Simulation summary

DFT-r2SCAN predicts that Mg₃In in Cmmm has a total magnetic moment per atom of 0.0 μB per atom.

r2SCAN+rVV10, for the best-conducting or the mean polarisation predicts that Th2O2Te in I4/mmm (remark: above a zero of ε1 at 1.75 eV that is too damped to count) has an energy ħω_pl of the lowest plasma resonance (highest-conductivity or mean polarisation) of 15.52 eV.

DFT-r2SCAN predicts that Y₃Ge₃Si₂ in P6̄2m has a signed spin polarisation of the current (majority +, minority −) of 0.0 % and a maximum-to-median ratio of the three principal plasma frequencies of 1.1.

DFT-r2SCAN gives rutile-type silicon dioxide an electronic dielectric constant of 3.26, a minimum optical vibrational frequency of 232 cm-1, a highest Γ-point phonon frequency including LO–TO splitting of 1060 cm-1 and a polar coupling factor 1/ε(∞) − 1/ε(0) of 0.212. As measured, SiO2 (α-quartz, P3121) has an electronic permittivity of 2.4.

r2SCAN+rVV10 predicts that SrSn₃S₄ in R3m has a V/N of 26 Å^3/atom.

r2SCAN+rVV10 gives KLaTe₂ in P3̄m1 an E_f of -1.7 eV per atom.

r2SCAN+rVV10 predicts that SrO (strontia) in P6₃/mmc has a total magnetic moment per atom of 0.0 μB per atom.

rev-vdW-DF2 predicts that HgZnI4 in P-4m2 has an E_f of -0.4 eV per atom.

r2SCAN+rVV10 gives InAlTe₃ in R3m a total magnetic moment per atom of 0.0 μB per atom.

DFT-r2SCAN gives ScAl₃ (scandium trialuminide) in I4/mmm an E_f of -0.4 eV per atom. When ScAl3 (L12 ordered cubic, Pm-3m) is measured, the formation enthalpy is -174 kJ/mol (300 K).

DFT-r2SCAN predicts that LiBeAs in Pnma has a CBM effective mass of 0.50 m_e.

DFT-r2SCAN predicts that YAlO3 in Pnma has an E_f of -3.6 eV per atom. As measured, it has a formation enthalpy of -1813.4 kJ/mol, or -3.7589 eV/atom (perovskite, 298 K).

r2SCAN+rVV10 gives BaSrSn in P4/nmm a total magnetic moment per atom of 0.0 μB per atom.

r2SCAN+rVV10 gives BaBiCl in I4/mmm an E_f of -1.9 eV per atom.

DFT-r2SCAN gives Mo₂ReB₂ in P4/mbm an E_f of -0.3 eV per atom.

DFT-r2SCAN gives MnS₂ (manganese disulfide) in Pnnm a total magnetic moment per atom of 0.0 μB per atom.